Computed values

When trigonal WSeTe (space group P-3m1) is calculated with WC, the theoretical smallest direct gap is 1.341 eV.

When CdTe (space group P6222) is calculated with GW (G0W0 from PBE) (remark: doubtful: the step to a band edge, which was taken from another method's bands, may not hold here), the theoretical smallest direct gap is 0.724 eV. In experiments on CdTe (zinc blende, F-43m), the band gap is 1.47 eV (298 K).

We ran PBE+D3(BJ) on trigonal MoWS2Se2 (space group P3m1) (+1.2% shear strain between [11-20] and [0001]) and found that its theoretical smallest direct gap is 0.988 eV. In experiments on MoWS2Se2 (alloy, P63/mmc), the optical gap is 1.74 eV (nanostructure, UV-Vis absorbance).

When InGaO3 (space group R-3) is calculated with PW91, the theoretical smallest direct gap is 2.009 eV. In experiments on InGaO3 (β-Ga2O3 type, C2/m), the band gap is 3.3 eV (approximate).

When trigonal In4Te2SeS (space group P3m1) is calculated with PBEsol+D3(BJ), the theoretical smallest direct gap is 0.184 eV.

We ran HSE03 on monoclinic Sc2GeSiO7 (space group Cm) and found that its theoretical smallest direct gap is 6.296 eV.

We ran PBEsol on HfZrO4 (space group P-4m2) (-1.6% biaxial strain in the (001) plane) and found that its theoretical smallest direct gap is 4.426 eV.

When monoclinic Zn2HgMg3O6 (space group Cm) is calculated with PBEsol, the theoretical smallest direct gap is 0.767 eV.

We ran LDA on wurtzite SiGe (space group P63mc) (+2.4% biaxial strain in the (11-20) plane) (remark: doubtful: the gap is so narrow that the bands may be crossed or inverted) and found that its theoretical smallest direct gap is 0.296 eV.

When hexagonal La2BeP2Te (space group P-6m2) is calculated with HSE06@PBE, the theoretical smallest direct gap is 2.607 eV.

When a sheet of Hf3Se5Te is calculated with PBEsol, the theoretical smallest direct gap is 1.239 eV.

We ran r2SCAN on RbKCl2 (space group P4/mmm) (+1.5% uniaxial strain along [100]) and found that its theoretical smallest direct gap is 5.585 eV.

We ran vdW-DF-cx on monoclinic GeSi2N4 (space group Pm) and found that its theoretical smallest direct gap is 3.480 eV.

We ran PBEsol on cubic ZrBaO3 (space group Pm-3m) and found that its theoretical smallest direct gap is 3.357 eV. Experimentally, ZrBaO3 (Pm-3m) has a smallest direct gap of 4.89 eV (cubic perovskite, UV-visible transmittance).

We ran HSE06 on tetragonal TaScO4 (space group I-4m2) (+3% uniaxial strain along [100], other dimensions held) and found that its theoretical smallest direct gap is 4.360 eV.

We ran PBE on Y2GeMoS8 (space group I-4m2) and found that its theoretical smallest direct gap is 0.790 eV.